## PtAu3 (C2/m), +2.4% biaxial strain in the (001) plane
DFT-HSE06 results
remark: doubtful: the average over energy may be far from the value at the Fermi level itself, and can even change the other way
average DOS within approximately ±0.2 eV of the Fermi level: 0.269 states/eV per atom

## monoclinic Ag2 Ba1 Ge1 S2 Te2 (C2)
DFT-PBEsol results
lowest Γ-point phonon frequency excluding acoustic modes (imaginary reported as negative): -42.07 1/cm

## CuInSb (P3m1), on the lattice of AuInSb
DFT-PBEsol results
average DOS within approximately ±0.2 eV of the Fermi level: 0.458 states/eV per atom
average Fermi velocity: 9.671 10⁵ m/s
intraband plasma frequency ωp (isotropic average): 7.033 eV
Drude ħω_p (ab-plane component): 7.001 eV
intraband plasma frequency ωp (E ∥ c): 7.096 eV
direction-averaged resistivity scaling figure of merit (ρ0λ): 10.11 10⁻¹⁶ Ω m²

## monoclinic Cd1 Hg3 Se6 Zn2 (Cm)
PET-OMAD-S (machine-learned potential) results
formation enthalpy: -0.39 eV/atom

## NbWTiC3 (Amm2)
DFT-PBEsol results
average DOS within approximately ±0.2 eV of the Fermi level: 0.661 states/eV per atom
isotropic shear modulus μ (Hill approximation): 101.1 GPa
Young's modulus (Voigt–Reuss–Hill average): 271.9 GPa
intraband plasma frequency ωp (isotropic average): 3.720 eV
direction-averaged resistivity scaling figure of merit (ρ0λ): 11.20 10⁻¹⁶ Ω m²
polycrystalline Poisson's ratio ν (Hill average): 0.345

## triclinic Ag1 In1 Se3 Zn1 (P1)
DFT-HSE06 results
theoretical band gap: 0.96 eV

## tetragonal H1 I1 Rb4 Te1 (I4mm)
DFT-HSE06 results
formation enthalpy: -1.01 eV/atom

## orthorhombic Ag2 Ru1 W1 (Ama2)
r²SCAN+D3(BJ)-ATM results
volume: 16.1 Å3/atom

## monoclinic Al2 As2 In1 P1 (Pm)
DFT-r2SCAN results
theoretical min. direct gap: 1.857 eV

## cubic Cd1 Ga4 Mg1 O8 (F-43m)
SCAN results
theoretical min. direct gap: 2.912 eV

## tetragonal Al4 Ni1 Pb1 (P4/mmm)
PBEsol+DMFT results
maximum long-time d-shell magnetic moment in the paramagnetic phase: 0.014 μ_B
largest instantaneous d-shell magnetic moment: 0.955 μ_B
effective mass enhancement: 1.032

## rhombohedral F6 Lu1 Rh1 (R-3)
SevenNet-0 (machine-learned potential) results
lowest Γ-point phonon frequency excluding acoustic modes (imaginary reported as negative): 99.89 1/cm

## monoclinic VP2 (vanadium diphosphide) (C2/m), +1.6% strain along the [001] axis, no transverse cell relaxation
PET-MAD-S 1.6 (machine-learned potential) results
E_strain: 3.558 meV atom⁻¹
uniaxial normal stress (compression negative): 5.186 GPa

## trigonal Ge3 Ru2 Si1 (P3m1)
optPBE-vdW results
average DOS within approximately ±0.2 eV of the Fermi level: 0.503 states/eV per atom

## tetragonal Ag1 Au1 Be1 Ge1 S4 (I-4)
SG4 results
lowest Γ-point phonon frequency excluding acoustic modes (imaginary reported as negative): -35.99 1/cm

## orthorhombic S3 Se1 W2 (Imm2), constrained to the Sn2S3Se lattice
DFT-r2SCAN results
average DOS within approximately ±0.4 eV of the Fermi level: 0.533 states/eV per atom

## orthorhombic ZnGeN2 (Pna21), +1% uniaxial strain along [100]
DFT-r2SCAN results
E_strain: 0.973 meV atom⁻¹
uniaxial normal stress (compression negative): 2.754 GPa

## Be2Zn2Te3S (Cm)
DFT-PBEsol results
me*: 0.23 mₑ

## orthorhombic Mo4 Nb1 Ru1 (Cmm2)
DFT-HSE06 results
formation enthalpy: 0.07 eV/atom

## AgHg2InS4 (I-42m)
r²SCAN+SOC results
volume: 25.2 Å3/atom

## orthorhombic CrC (chromium monocarbide) (Cmcm), constrained to the CrB lattice
DFT-HSE06 results
average DOS within approximately ±0.2 eV of the Fermi level: 0.379 states/eV per atom
average Fermi velocity: 4.485 10⁵ m/s

## PbHg4Se2Te3 (I-4m2)
DFT (LDA) results
formation enthalpy: -0.11 eV/atom

## tetragonal Co1 Ni1 Zn2 (I4/mmm)
DFT-r2SCAN results
volume: 11.4 Å3/atom

## trigonal Hf3 S2 Se2 Te2 (P3m1)
HSE06+D3(BJ) results
theoretical band gap: 0.00 eV

## tetragonal Cu6 Ni1 Pt1 (P4/mmm)
DFT-PBEsol results
theoretical band gap: 0.00 eV

## BN (F-43m)
TASK results
theoretical min. direct gap: 10.37 eV
observed: BN (hexagonal (h-BN), P63/mmc): smallest direct gap 6.45 eV (film, doped, 300 K, photocurrent excitation spectroscopy)

## sanmartinite (zinc tungstate), ε_[010] = -2%, uniaxial
DD-RSH-CAM results
theoretical min. direct gap: 5.803 eV

## Sn2Ge3SeTe4 (Imm2)
DFT-PBEsol results
volume: 27.3 Å3/atom

## rhombohedral Br6 Li2 Rb1 Sb1 (R-3)
DFT-r2SCAN results
static relative permittivity: 10.6

## K3Ta2BiO9 (P-3m1)
mBJ results
remark: doubtful
hole eff. mass (directional harmonic avg.): 1.834 mₑ

## cubic Cu1 Li1 Mg1 Sn1 (F-43m)
HISS results
bulk modulus B: 61 GPa

## tetragonal Ag2 Ba1 In1 Mg1 (I-4m2)
DFT-r2SCAN results
average DOS within approximately ±0.2 eV of the Fermi level: 0.568 states/eV per atom
intraband plasma frequency ωp (isotropic average): 4.787 eV
Drude ħω_p (ab-plane component): 5.271 eV
intraband plasma frequency ωp (E ∥ c): 3.629 eV
direction-averaged resistivity scaling figure of merit (ρ0λ): 15.76 10⁻¹⁶ Ω m²
basal-plane resistivity scaling figure of merit (ρ0λ): 13.11 10⁻¹⁶ Ω m²